Computed values

crystal, symmetry, measured, method, remark, result
Cs3Sb2Br9, P-3m1, -, HSE, -, heat of formation -1.29 eV atom⁻¹
stibnite Sb2S3, -, -, "PET-MAD, harmonic, on a structure that the potential relaxed and DFT didn't", without LO-TO splitting, top zone-centre optical mode 335 1/cm
kagome Fe3Sn2, -, "ordered moment 2.02 μB (rhombohedral, for Fe, 4.2 K)", BEEF-vdW, -, Fe spin moment 2.31 μ_B
zircon-type TbPO4, -, -, revTPSS, -, bulk modulus B_0 142 GPa
Tb3Fe5O12, Ia-3d, -, GGA-PBEsol, -, C33 258 GPa; C44 68.6 GPa; C66 68.6 GPa
Ca2ZnSi2O7, P-421m, volume 12.80 Å³/atom (diffraction), r2SCAN+rVV10, -, cell volume per atom 12.5 Å³/atom
rock-salt AgF, -, a = 4.92 Å (cF8), r2SCANh, -, cell length a 4.921 Å
SrB4O7, Pmn21, "formation enthalpy -3332.6 kJ/mol (orthorhombic, 298 K)", PBE0, -, heat of formation -2.73 eV atom⁻¹
Fe2B2O5, P-1, -, PBE+U, in its own antiferromagnetic order, net magnetic moment μ 0.00 μB/atom
CsSnI3, Pnma, -, "HSE06, corrected for spin-orbit coupling", it relaxed far from the starting structure, calculated smallest direct gap 0.86 eV
YbTe, Fm-3m, zone-centre TO phonon 98 cm⁻¹ (IR), LDA, -, ν_TO(Γ) 133 1/cm
La3CuO2S3, Pnma, -, vdW-DF2, -, heat of formation -2.64 eV atom⁻¹
lillianite (Pb3Bi2S6), -, "a = 4.09, b = 13.58, c = 20.51 Å (diffraction, on the paper's own axes)", r2SCAN0, it relaxed far from the starting structure, cell length a 4.096 Å; unit-cell parameter b 13.476 Å; lattice constant c 20.788 Å
Cs2ZnGe3Te8, P212121, -, "r2SCAN+rVV10, corrected for spin-orbit coupling", -, heat of formation -0.49 eV atom⁻¹
FeGa3, P42/mnm, volume 16.07 Å³/atom (diffraction), GGA-PBE, -, cell volume per atom 16.1 Å³/atom
Zr5Sn3, P63/mcm, formation enthalpy -0.738 eV per atom, "PET-MAD (a learned potential that was trained on r2SCAN), at its own relaxed structure and not DFT's", -, heat of formation -0.64 eV atom⁻¹